Simulation summary

Calculations on the (010) face of monoclinic Mg2C3 in C2/m (t_film = 9.3 Å) with HSE03 yield a computed energy band gap of 2.3 eV.
With HSE06, we obtain for the (100) face of monoclinic Sr3Cr2O8 in C2 (t_film = 12.9 Å) (remark: doubtful: the run may have ended in a false, metastable or unconverged electronic or spin state) a computed energy band gap of 0.0 eV.
With HSE06, we obtain for a film with its surfaces parallel to the (001) planes of ZrNb2Mo2 (around 9 Å in thickness, indices relative to the ordered structure's axes, outermost Mo exchanged for Ta) a computed energy band gap of 0.0 eV.
With HSE06, we obtain for triclinic CoNiPt2Se8 in P1 a computed energy band gap of 0.0 eV.
Calculations on the (110) face of NbO-type WN (t_film = 3.9 Å) with HSE06 yield a computed energy band gap of 0.0 eV.
With HISS, we obtain for monoclinic TiSnS3Se in Pm (remark: doubtful: the step to a band edge, which was taken from another method's bands, may not hold here) a computed energy band gap of 1.3 eV.
With PBEsol, we obtain for the (100) surface of TaIrO4 in C2/m (11.9 Å film) a computed energy band gap of 0.7 eV.
With HSE06, we obtain for the (010) surface of In4AlN5 in Cm (6.9 Å film) a computed energy band gap of 1.5 eV.
Calculations on BaCa2Ag3O6 in C2/m with r2SCAN-L yield a computed energy band gap of 0.0 eV.
Calculations on SnSi2Ge3C2 in Pmm2 with vdW-DF3-opt1 yield a computed energy band gap of 0.0 eV.
Calculations on the (100) face of tetragonal InGaWO6 in P-42_1m (t_film = 4.7 Å) with HSE06 yield a computed energy band gap of 3.8 eV.
With HSE06, we obtain for orthorhombic TiNb3Co4Cu2 in Amm2 a computed energy band gap of 0.0 eV.
With HSE12, we obtain for the (11-20) face of trigonal MgCdSSe in P3m1 (t_film = 8.3 Å) a computed energy band gap of 3.6 eV.
With HSE06, we obtain for the (10-10) face of trigonal Cs2LaAgI6 in P-3m1 (t_film = 7.2 Å) a computed energy band gap of 3.6 eV.
Calculations on an ultrathin sheet of monoclinic PdSnSe4 in P2/m (3L) with r2SCAN+D3(BJ) yield a computed energy band gap of 0.3 eV.
With HISS, we obtain for tetragonal Zn2In3 in P4/mbm a computed energy band gap of 0.0 eV.
Calculations on the (100) surface of Sn5Se5S in C2/m (12.2 Å film) with HSE06 yield a computed energy band gap of 0.0 eV.
Calculations on a film with its surfaces parallel to the (100) planes of Sc2Au2Zn3 (around 9 Å in thickness, indices relative to the ordered structure's axes, outermost Au exchanged for Pt) with vdW-DF-C09 yield a computed energy band gap of 0.0 eV.
With LDA, we obtain for the (11-20) surface of LiSrP in P-6m2 (8.5 Å film) a computed energy band gap of 0.4 eV.
Calculations on a film with its surfaces parallel to the (101) planes of WGe2 (about 12 Å thick, with aluminum in place of the outermost germanium) with HSE06 yield a computed energy band gap of 0.0 eV.
Calculations on an ultrathin sheet of triclinic BiTeSe4 in P-1 (1 monolayer) with rVV10 yield a computed energy band gap of 0.0 eV.
Calculations on the (100) face of triclinic Pd8SnAs2 in P-1 (t_film = 4.5 Å) with HSE06 yield a computed energy band gap of 0.0 eV.
With GW (G0W0 from r2SCAN), we obtain for LaTlInBiSe4 in P2/m a computed energy band gap of 0.7 eV.
With HSE06, we obtain for orthorhombic PdZn5 in Amm2 a computed energy band gap of 0.0 eV.
With HSE06, we obtain for the (010) face of monoclinic IrSi in P2_1/c (t_film = 20.5 Å) a computed energy band gap of 0.0 eV.
With r2SCAN+SOC, we obtain for the (100) face of tetragonal HfCuGe2 in P4/nmm (t_film = 9.4 Å) a computed energy band gap of 0.0 eV. When bulk HfCuGe2 (P4/nmm) is measured, the band gap is 0 eV (a metal, no gap).
With LDA, we obtain for the (110) face of monoclinic SrMg2Bi2 in C2/m (t_film = 9.0 Å) a computed energy band gap of 0.7 eV.
With vdW-DF3-opt1, we obtain for orthorhombic La4Pt2AuPb in Pmm2 a computed energy band gap of 0.0 eV.
With r2SCAN+D3(BJ), we obtain for the (11-20) face of rhombohedral KRhSe2 in R3m (t_film = 5.7 Å) (remark: doubtful: the gap is so narrow that the bands may be crossed or inverted) a computed energy band gap of 0.1 eV.
With HSE06, we obtain for tetragonal Hf4Fe in I4/m a computed energy band gap of 0.0 eV.
Calculations on orthorhombic LaCrS3 in Pnma with HSE06 yield a computed energy band gap of 0.7 eV.
Calculations on ilmenite-type ZnSiO3 in R-3 with DD-PBE0 yield a computed energy band gap of 6.8 eV.